Task: estimate the DFT-PBE result for InGaAl₆B₄As₁₂ (P1).
Answer: mean atomic volume 20.6 A^3/atom

Q: What does MACE-MPA-0 (machine-learned potential) give for Gd₃Sc₄InO₁₂ (P3m1)?
A: The mean atomic volume is 12.7 A^3/atom.

Measurements on SmOCl (P4/nmm) find a volume of 17.76 Å³/atom (diffraction).
Task: estimate the DFT-PBEsol result for SmOCl (P4/nmm).
Answer: mean atomic volume 17.2 A^3/atom

Q: What does CHGNet 0.3.0 (machine-learned potential) give for CsRb₃Cl₄ (Pm3̄m)?
A: The mean atomic volume is 39.3 A^3/atom.

Task: estimate the DFT-PBEsol result for BaPd₂BiAs (P4mm).
Answer: mean atomic volume 24.1 A^3/atom

Q: What does DFT-PBE give for Ru₂ZnGe (P4/mmm)?
A: The mean atomic volume is 13.9 A^3/atom.

Experimentally, Sr2CuO2Br2 (I4/mmm) has a volume of 19.50 Å³/atom (diffraction).
Q: What does PET-OMat-S (machine-learned potential) give for Sr2CuO2Br2 (I4/mmm)?
A: The mean atomic volume is 21.4 A^3/atom.

Q: What does MACE-MPA-0+D3(BJ) (machine-learned potential) give for SiGeCO₂ (C222₁)?
A: The mean atomic volume is 12.4 A^3/atom.

Q: What does DFT-r2SCAN give for Hf3SiO8 (Immm)?
A: The mean atomic volume is 11.3 A^3/atom.

In the lab, CdF2 (Fm-3m) shows a volume of 13.03 Å³/atom (diffraction).
Q: What does PET-OMAD-S (machine-learned potential) give for fluorite CdF₂ (Fm3̄m)?
A: The mean atomic volume is 13.1 A^3/atom.

Task: estimate the PBE+D3(BJ) result for HfS3 (P21/m).
Answer: mean atomic volume 19.8 A^3/atom

Q: What does MACE-MPA-0 (machine-learned potential) give for Sc₂Al₃In₃O₁₂ (R3)?
A: The mean atomic volume is 11.0 A^3/atom.